crystal & symmetry & case & observed & functional & remark & result \\
\hline
RuCo$_6$Ni$_2$ & Immm & - & - & DFT (PBEsol) & doubtful: two programs disagree under PBEsol & density of states within about 0.2 eV of the Fermi level 1.322 states/eV per atom; spin polarisation near the Fermi level -39.32 %; largest spin moment on one atom 1.628 μB \\
LaMnTiGe$_2$ & I$\bar{4}$m2 & - & - & MS-PBEl & doubtful & density of states within about 0.2 eV of the Fermi level 0.621 states/eV per atom; spin polarisation near the Fermi level -37.68 %; largest spin moment on one atom 3.059 μB \\
C15 ZrFe$_2$ & - & at the lattice parameters of NpFe$_2$ & unstrained ZrFe2 (Fd-3m): ordered moment 2.11 μB (single crystal, for Fe, 4.2 K, polarized and unpolarized neutron diffraction) & r2SCAN+SOC & - & density of states within about 0.2 eV of the Fermi level 0.510 states/eV per atom; largest spin moment on one atom 2.110 μB; largest orbital moment on one atom, in size 0.036 μB \\
CoPtCu$_6$ & P$\bar{6}$m2 & - & - & DFT-LDA & - & density of states within about 0.2 eV of the Fermi level 0.835 states/eV per atom; spin polarisation near the Fermi level -56.91 %; largest spin moment on one atom 1.227 μB \\